TiAlO3 [R3m, no. 160]
functional: PBEsol
remark: doubtful: the cell is unstable against strain in DFT
elastic stiffness constant C$_{11}$: 248.0 GPa
elastic stiffness constant C$_{12}$: 93.48 GPa
elastic stiffness constant C$_{13}$: 48.55 GPa
elastic stiffness constant C$_{33}$: 269.0 GPa
elastic stiffness constant C$_{44}$: -32.29 GPa

Zn$_5$PbSe$_6$ [P3m1]
functional: r2SCAN+D3(BJ)
CBM effective mass: 0.82 m_0

Mg$_3$Ti$_4$ [I4/mmm]
functional: MACE-MPA-0 (machine-learned potential)
remark: without LO-TO splitting
highest phonon wavenumber at q = 0 (without LO–TO splitting): 256 1/cm

InSe, sheet, +1.6% uniaxial strain along the shortest lattice vector
functional: r²SCAN
mean NN distance: 2.651 Å
thickness excluding van der Waals radii: 5.304 Å
minimum first-shell distance around In: 2.651 Å
longest In bond length in the first coordination shell: 2.798 Å
resulting in-plane strain in the transverse direction: -0.467 %

Au$_8$Pt$_3$ [C2/m]
functional: EAM (force field)
remark: without LO-TO splitting
highest phonon wavenumber at q = 0 (without LO–TO splitting): 131 1/cm

PdCuCoY$_4$ [P2/m]
functional: r²SCAN
atomic volume: 22.6 Å^3/atom

V$_2$CuO$_6$ [P$\bar{1}$], biaxial ε$_∥$ = -1.6%, (001) plane
functional: HSE06
net magnetic moment μ: 0.11 μB per atom

Mg2PN3 [Cmc21], -2.4% uniaxial strain along [010]
functional: HSE06
theoretical band gap: 5.26 eV
experimental value: unstrained Mg2PN3 (Cmc21): band gap 5.3 eV (powder, N K-edge X-ray emission and absorption spectroscopy)

SnSb$_4$Se$_7$ [P$\bar{3}$m1]
functional: r2SCAN+rVV10
remark: without LO-TO splitting
highest phonon wavenumber at q = 0 (without LO–TO splitting): 207 1/cm

double perovskite NbYBa$_2$O$_6$, biaxial ε$_∥$ = +2.4%, (001) plane
functional: AM05
remark: without LO-TO splitting
highest phonon wavenumber at q = 0 (without LO–TO splitting): 774 1/cm
experimental value: unstrained NbYBa2O6 (Fm-3m): highest zone-centre phonon 806 cm⁻¹ (powder, Raman)

CdSb$_2$S$_4$ [R$\bar{3}$m]
functional: rev-vdW-DF2
formation energy per atom: -0.44 eV/atom

CsKUBr6 [F-43m], +0.5% biaxial strain in the (111) plane
functional: SevenNet-l3i5 (machine-learned potential)
atomic volume: 40.6 Å^3/atom

In$_2$Co$_2$Ir$_2$ZrHf [P$\bar{4}$m2], biaxial ε$_∥$ = -2.4%, (001) plane
functional: v2-sregTM
density of electronic states g(E) within roughly 0.2 eV on either side of the Fermi level: 0.319 states/eV per atom
degree of spin polarisation around E$_F$: 88.82 %
maximum atom-resolved spin moment: 1.156 Bohr magnetons

In6Al3GaP10 [Pm]
functional: HSE06
theoretical E$_g$ (direct): 1.897 eV
hole conductivity effective mass (directional harmonic mean): 0.260 m_0

SnIn$_4$C$_2$Te [P$\bar{6}$m2]
functional: TPSS
remark: doubtful: it includes the strain energy of another functional's geometry
formation energy per atom: 0.58 eV/atom

Al8As7Sb [R3]
functional: r2SCANh
strong-absorption onset (α = 10 μm⁻¹): 2.357 eV
power reflection coefficient at 589 nm: 39.33 %
real refractive index (589 nm): 4.359
Im(ñ) at 589 nm: 0.142
real refractive index (193 nm): 1.307
Im(ñ) at 193 nm: 2.733

chalcopyrite GaLiSe$_2$
functional: r2SCAN-L
hole conductivity effective mass (directional harmonic mean): 0.512 m_0

AgAlSe2 [P-4m2], +1.5% biaxial strain in the (001) plane
functional: HSE06
atomic volume: 25.0 Å^3/atom
experimental value: unstrained AgAlSe2 (I-42d): volume 23.83 Å³/atom (diffraction)

NpSn3 [Pm-3m]
functional: PBEsol
theoretical band gap: 0.00 eV
experimental value: band gap 0 eV (a metal, no gap)

Al$_4$Ga$_4$Sb$_5$As$_3$ [P3m1]
functional: PET-OMat-S (machine-learned potential)
elastic stiffness constant C$_{44}$: 25.52 GPa
ν$_{VRH}$: 0.250
hardness (Vickers, empirical estimate): 4.605 GPa
longitudinal sound velocity v$_l$ (polycrystalline): 4.468 km s⁻¹
polycrystalline transverse sound velocity: 2.579 km s⁻¹
Debye temperature from elastic constants: 282.0 K

In$_3$Cu$_4$Ni$_4$Pd [P3m1]
functional: r²SCAN
formation energy per atom: -0.02 eV/atom

SnSc$_4$Te$_4$ [C2/m]
functional: PBEsol
atomic volume: 26.8 Å^3/atom

VBaNaF$_6$ [P312], biaxial ε$_∥$ = -1%, (0001) plane
functional: PBEsol
net magnetic moment μ: 0.22 μB per atom

AlTlAgCuS$_4$ [I$\bar{4}$]
functional: mBJ
hole conductivity effective mass (directional harmonic mean): 0.977 m_0